Computed values

Q: What does HSE06 hybrid DFT give for Cs2Pd3Te4 (space group Fmmm)?
A: The net magnetization is 0.00 μ_B/atom.

Q: What does HSE06 hybrid DFT give for CaB2C2 (space group I4/mcm)?
A: The theoretical minimum direct band gap is 1.68 eV.

Task: estimate the HSE06, with r2SCAN's spin-orbit correction and a shift set by hand result for alpha-TiNBr (wavelength: 850, thickness: 1500, diameter: 30, bias: 3, gap: HSE06, bands: hse06, shift: -0.3) (remark: with an input set by hand).
Answer: theoretical photodiode Eg 1.30 eV

Q: What does r2SCAN meta-GGA give for alpha-NaAlO2 (space group R-3m, rhombohedral)?
A: The crystallographic density Dx is 3.62 g/cc, the decomposition energy (negative if stable) is 29 meV/atom and the atomisation energy per atom is 5.37 eV/atom.
Experimentally, it has a density of 3.61 g/cm³ (α-NaFeO2 type, high-pressure form, synthesised at 110 kbar and 900 C).

Q: What does r2SCAN+rVV10 give for ZnAlAsSe (space group Pmn21)?
A: The phononic thermal conductivity κph parallel to the crystallographic a axis at 300 K from the BTE at the r2SCAN level is 16.84 W/m-K, the lattice thermal cond. κ_latt ∥ b (T = 300 K, r2SCAN, Boltzmann eq.) is 15.18 W/m-K, the lattice thermal conductivity along the c axis at 300 K (BTE, r2SCAN) is 15.34 W/m-K, the phonon mean-free-path at a normalised accumulated thermal conductivity of 0.5 at 300 K (Peierls–Boltzmann equation, r²SCAN) is 159.6 nm, the directionally averaged lattice thermal conductivity κl at 300 K for a monoisotopic composition (Peierls–Boltzmann equation, r2SCAN) is 16.39 W/m-K and the four-phonon contribution to the total scattering rate of heat-carrying phonons at 300 K (BTE, r2SCAN) is 11.5 %.

Task: estimate the r2SCAN meta-GGA result for rhombohedral NaTmO2 (space group R-3m, rhombohedral).
Answer: crystallographic density Dx 7.07 g/cc and decomposition energy (negative if stable) -132 meV/atom

Q: What does AMSET without the carriers' screening of phonons (r2SCAN's bands fitted to HSE06's, with spin-orbit coupling) give for cubic GaAl3Sb4 (space group P-43m, cubic)?
A: The hole mobility at 300 K (AMSET) is 473 cm²/(V s), the AMSET power factor S²σ at optimal hole doping at 300 K is 17.2 μW/(cm K²), the thermoelectric power from AMSET for 10¹⁹ holes/cm³ at 300 K is 238 μV/K, the maximum p-type thermoelectric figure of merit at 300 K (assumed κL) is 0.41, the hole mobility μh at 300 K along the second-highest-mobility axis (AMSET) is 473 cm²/(V s) and the intrinsic hole–polar-phonon scattering rate at 300 K is 8.0 per ps.

Q: What does HSE06 hybrid DFT give for orthorhombic ZnGeSe3 (space group C2221, orthorhombic)?
A: The theoretical minimum direct band gap is 2.38 eV.

Q: What does HSE06 hybrid DFT give for KHf2Ni2BiSb2 (space group P3m1)?
A: The theoretical energy band gap is 0.14 eV.

Q: What does strained cells' levels (r2SCAN, without spin-orbit coupling) give for PbBiTe4 (space group P-3m1) (temperature: 600, bands: hse06, carriers: holes, doping: 19)?
A: The hole deformation potential is 3.9 eV.

Task: estimate the r2SCAN+rVV10 result for InAsSe3 (space group C2/m).
Answer: rigidity modulus 17 GPa and Young's modulus 42 GPa

Q: What does r2SCAN+U give for rhombohedral La7Mo7O30 (space group R3, rhombohedral)?
A: The B0 is 104 GPa.

Task: estimate the r2SCAN, from the Fermi surface result for tetragonal Pt4Zn3Al (space group I4/mmm, tetragonal).
Answer: mean plasma frequency 6.78 eV

Task: estimate the r2SCAN meta-GGA result for orthorhombic Na2ZnF4(011) surface (space group Pbam, orthorhombic).
Answer: surface energy σ 0.63 J/m^2

Task: estimate the r2SCAN meta-GGA result for the (111) surface of ErHg (space group Pm-3m).
Answer: work function Φ 3.52 eV

Q: What does HSE06+D3 give for Cu2HgSiTe4 (space group I-42m)?
A: The net magnetization is 0.00 μ_B/atom.

Task: estimate the HSE06 hybrid DFT result for rhombohedral ZnAl4As4Se (space group R3m, rhombohedral) (temperature: 300).
Answer: lattice contribution to the thermal conductivity at 300 K, maximum over all directions (Boltzmann transport, HSE06) 27.20 W/m-K, mean phonon thermal conductivity κph at 300 K for isotopically pure material (Boltzmann transport, HSE06) 23.73 W/m-K, proportion of heat-carrying phonon scattering due to 4-phonon interactions at 300 K (Peierls-Boltzmann equation, HSE06 hybrid functional) 11.6 %, Λ at κ_cum/κL = 0.5 (HSE06 phonon BTE, 300 K) 114.7 nm, κ_lat (a axis, 300 K, HSE06 BTE) 27.20 W/m-K and b-axis lattice thermal conductivity at 300 K (HSE06, phonon BTE) 27.20 W/m-K

Task: estimate the r2SCAN+U result for rhombohedral FeF3 (space group R-3c, rhombohedral).
Answer: cell volume per atom 12.8 Å³/atom
As measured, FeF3 (R-3c) has a volume of 12.98 Å³/atom (diffraction).

Q: What does DD-RSH-CAM with spin-orbit coupling give for tetragonal Li2MgSe2 (space group P42/nmc, tetragonal)?
A: The theoretical energy band gap is 4.44 eV.

Task: estimate the r2SCAN+rVV10 result for hexagonal LiBa3Zn2Si3 (space group P-62m, hexagonal).
Answer: rigidity modulus 25 GPa and Young's modulus 64 GPa

Task: estimate the r2SCAN meta-GGA result for orthorhombic HfTa2O7 (space group Pnna, orthorhombic).
Answer: E_f -3.27 eV/atom

Task: estimate the r2SCAN meta-GGA result for monoclinic K8Al2O7 (space group P21/c, monoclinic).
Answer: E_f -1.97 eV/atom

Q: What does r2SCAN+rVV10 give for CdBi2 (space group Pa-3)?
A: The E_f is 0.15 eV/atom.

Q: What does r2SCAN+rVV10 give for orthorhombic ZnInAlS4 (space group Imma, orthorhombic)?
A: The rigidity modulus is 40 GPa and the Young's modulus is 105 GPa.

Q: What does BSE on r2SCAN give for triclinic (OF2)(SF6) (space group P-1, triclinic)?
A: The X-ray linear dichroism (XLD) at the oxygen K edge is 24.15 Mb and the E_CBM − E_peak for the first O K-edge XANES peak (BSE) is 9.3 eV.

Q: What does r2SCAN meta-GGA give for monoclinic CsGe8H (space group P21/m, monoclinic)?
A: The cell volume per atom is 23.7 Å³/atom.

Task: estimate the r2SCAN+rVV10 result for trigonal Ca2In4As3P (space group P3m1, trigonal).
Answer: crystallographic density Dx 5.09 g/cc, decomposition energy (negative if stable) 3 meV/atom and atomisation energy per atom 3.54 eV/atom

Task: estimate the r2SCANh result for orthorhombic NaReO4 (space group Cmcm, orthorhombic).
Answer: static k value 4.1

Q: What does r2SCAN meta-GGA give for orthorhombic Hf2Zr6Ta2O21 (space group Ima2, orthorhombic)?
A: The E_f is -3.59 eV/atom.

Task: estimate the r2SCAN+rVV10 result for hexagonal Ba3MgTe2S3(21-30) surface (space group P-62m, hexagonal) (remark: may be polar).
Answer: surface energy σ 0.51 J/m^2

Q: What does r2SCAN meta-GGA give for tetragonal Ca2Pr4Zn3 (space group I4/mmm, tetragonal)?
A: The rigidity modulus is 21 GPa and the Young's modulus is 53 GPa.

Q: What does r2SCAN meta-GGA give for BiAs (space group Pnma)?
A: The crystallographic density Dx is 8.11 g/cc, the decomposition energy (negative if stable) is 38 meV/atom and the atomisation energy per atom is 2.57 eV/atom.